Simulation summary

* V7Cr6 (space group R-3m, No. 166), ε_biax = +4.5% in the (0001) plane: MACE-MPA-0 (machine-learned potential) average volume per atom 13.4 Å^3/atom
* SnH2Br2 (space group C2/c, No. 15): HSE06+D3 average volume per atom 25.5 Å^3/atom
* VAg8 (space group I4/mmm, No. 139), AFM stacking of FM (101) layers: GGA-PBEsol average volume per atom 16.6 Å^3/atom
* WFe2Ni (space group P4/mmm, No. 123), ε_biax = -0.8% in the (001) plane: PET-OMat-S (machine-learned potential) average volume per atom 11.7 Å^3/atom
* Ag2CdSnS2Se2 (space group Ama2, No. 40): r²SCAN average volume per atom 26.6 Å^3/atom
* Co4N (space group Pm-3m, No. 221), ε_biax = +0.75% in the (001) plane: r²SCAN average volume per atom 10.3 Å^3/atom
* Zn7CuO8 (space group P4/mmm), +2% biaxial strain in the (110) plane: SevenNet-l3i5 (machine-learned potential) average volume per atom 10.3 Å^3/atom
* γ-MnSe: HSE (remark: not the ground state) average volume per atom 26.5 Å^3/atom [expt.: volume 24.70 Å³/atom (diffraction)]